Calculated properties

r²SCAN predicts that a thallium-for-aluminum substitution in tetragonal Sr$_2$Pd$_4$Zn$_3$Al (P-4m2, no. 115) (1 out of 4) has a length of lattice vector a of 4.350 Å, a cell parameter along the c axis of 10.53 Å, a ⟨d⟩ from the doped site to its 4 NNs of 2.741 Å and a relative variation of the volume per atom of 1.309 %. PBEsol predicts that a slab cut parallel to the (110) plane of YZrZn$_2$ (≈7-Å-thick layer, indices in the ordered crystal's lattice basis) has a length of lattice vector a of 4.810 Å, a lattice parameter b of 6.795 Å, a mean nearest-neighbour (NN) spacing of 2.847 Å and a thickness d from the bottommost to the topmost atom of 5.281 Å. r²SCAN gives a gallium-for-tin substitution in L12 Pd$_3$Sn (1 out of 8) a length of lattice vector a of 3.988 Å, a ⟨d⟩ from the doped site to its 12 NNs of 2.787 Å and a relative variation of the volume per atom of -1.079 %. r²SCAN gives AuCu3-type YTl$_3$ (Pm-3m, no. 221) a length of lattice vector a of 4.733 Å. Experiment gives it a = 4.678 Å (experimental value quoted from Havinga et al. 1970).